Ba₇Sr₄Ca [#164] / r²SCAN / lattice parameter a 6.962 Å / c 17.05 Å / density 3.136 g/cc / average distance from each atom to its closest neighbor 4.217 Å / minimum distance between any two atoms 4.190 Å
D03-ordered Fe₃Al / GGA-PBEsol / lattice parameter a 5.661 Å [observed: a = 5.78 Å (DO3, quoted for 25-35 at.% Al)]
CaZrV₂O₈ [#119], tungsten-for-vanadium substitution (site 1 of 2), 1 in 6 / r²SCAN / lattice parameter a 7.041 Å / c 6.192 Å / mean dopant–neighbour distance over the 4 closest atoms 1.773 Å / ΔV/V (per-atom volumes) 1.676 %
Sr₂Au₃Zn₄Al [#115] / r²SCAN / lattice parameter a 4.344 Å / c 11.09 Å
ordered W₀.₇₅Mo₀.₂₅Ge₀.₂₅Si₁.₇₅ [#44], niobium-for-tungsten substitution (next to 1 Ge and 9 Si), 1 in 9 / r²SCAN / lattice parameter a 4.564 Å / length of lattice vector b 9.132 Å / c 7.884 Å / mean dopant–neighbour distance over the 10 closest atoms 2.640 Å / ΔV/V (per-atom volumes) 0.629 %
ScRh₂Si₂ [#139], nickel-for-rhodium substitution, 1 in 10 / r²SCAN / lattice parameter a 3.947 Å / c 9.786 Å / mean dopant–neighbour distance over the 4 closest atoms 2.320 Å / ΔV/V (per-atom volumes) -1.093 %
ordered AlP₀.₁₂₅As₀.₈₇₅ [#146], selenium-for-phosphorus substitution, 1 in 4 / r²SCAN / lattice parameter a 9.837 Å / c 12.05 Å / mean dopant–neighbour distance over the 4 closest atoms 2.578 Å / ΔV/V (per-atom volumes) 0.795 %
V₂Fe₃Si [#194] / GGA-PBEsol / lattice parameter a 4.629 Å / c 7.433 Å
Zn₂PN₃ [#8], germanium-for-zinc substitution, 1 in 12 / r²SCAN / lattice parameter a 5.496 Å / length of lattice vector b 9.366 Å / c 4.954 Å / mean dopant–neighbour distance over the 4 closest atoms 2.205 Å / ΔV/V (per-atom volumes) 1.708 %
ordered CaCuP₀.₅As₀.₅ [#187] / r²SCAN / lattice parameter a 4.087 Å / c 7.918 Å / density 4.540 g/cc / average distance from each atom to its closest neighbor 2.593 Å / minimum distance between any two atoms 2.359 Å
Rb₂PbO₃ [#62] / r²SCAN / lattice parameter a 6.060 Å / length of lattice vector b 10.91 Å / c 7.396 Å [observed: a = 5.98, b = 10.8, c = 7.49 Å (diffraction, on the paper's own axes)]
SrAl₃Si [#107] / r²SCAN / lattice parameter a 4.456 Å / c 10.68 Å